Compound; Space group; System; Functional; Result; experiment
wurtzite CdS; P63mc; at 3 GPa; PBE+D3; effective mass of electrons 0.14 m_0; CdS (wurtzite, P63mc) at ambient pressure: electron mass 0.21 m_e (300 K)
TaRuAl2; I-4m2, tetragonal; -; r2SCAN+SOC; computed VBM–CBM gap 0.00 eV; -
wurtzite AlN; P63mc; -1.2% uniaxial strain along [1-100]; PBEsol; K0 207 GPa; unstrained AlN (P63mc): bulk modulus 205 GPa
Na; Im-3m; at 6 GPa; PBE; "D(E) averaged from about 0.2 eV below to about 0.2 eV above EF 0.371 states/eV per atom; Fermi velocity averaged over the Fermi surface 11.60 10⁵ m/s"; -
CuWAl6; P4/mmm; -; SevenNet-l3i5 (machine-learned potential); formation energy from the elements -0.09 eV/atom; -
BaAlSiH; P3m1, trigonal; -0.8% [0001] uniaxial strain; PBEsol; mean atomic volume 20.2 Å^3/atom; -
chalcopyrite silver gallium selenide; -; -; PBEsol; "single-crystal elastic constant C33 70.94 GPa; single-crystal elastic constant C44 23.38 GPa; VRH Poisson's ratio 0.361; longitudinal wave speed cL in a polycrystal 3.855 km s⁻¹; transverse elastic wave velocity in the polycrystal 1.800 km s⁻¹; elastic-constant Debye temperature TD 208.2 K"; C33 70.7 GPa (inelastic neutron scattering), C44 21.2 GPa (inelastic neutron scattering), Debye temperature 156 K (chalcopyrite)
NiRuCu2; I4/mmm; -; PBE; total magnetic moment per atom 0.49 μ_B/atom; -